MgGeN2 in #160 was studied in r2SCAN (remark: without LO-TO splitting), where its highest optical phonon frequency at Γ equals 837 cm-1. Within EAM (force field), FeCoPdAu in Pmmm (remark: without LO-TO splitting) is found to have a highest optical phonon frequency at Γ of 229 cm-1. W2MoO9 in #65 was studied in PET-MAD-S 1.6 (machine-learned potential) (remark: without LO-TO splitting), where its highest optical phonon frequency at Γ equals 924 cm-1. NaPb in #123 was studied in optB88-vdW (remark: without LO-TO splitting), where its highest optical phonon frequency at Γ equals 167 cm-1. LiBiBr4 in #12 was studied in MACE-MPA-0+D3(BJ) (machine-learned potential) (remark: without LO-TO splitting), where its highest optical phonon frequency at Γ equals 250 cm-1. Within LDA, AgCuO in #67 (uniaxial strain ε = +3.6% along [001]) (remark: doubtful: it relaxed to a cell whose proportions differ from the given one's by over 8%; without LO-TO splitting) is found to have a highest optical phonon frequency at Γ of 696 cm-1. Within PBEsol, anatase TiO2 in I41/amd (-1.5% biaxial strain in the (001) plane) (remark: without LO-TO splitting) is found to have a highest optical phonon frequency at Γ of 657 cm-1. As measured, unstrained TiO2 (anatase, I41/amd) has a highest zone-centre phonon of 639 cm⁻¹ (powder, Raman). Within MACE-MPA-0 (machine-learned potential), Sc3AlO6 in R3 (remark: without LO-TO splitting) is found to have a highest optical phonon frequency at Γ of 642 cm-1.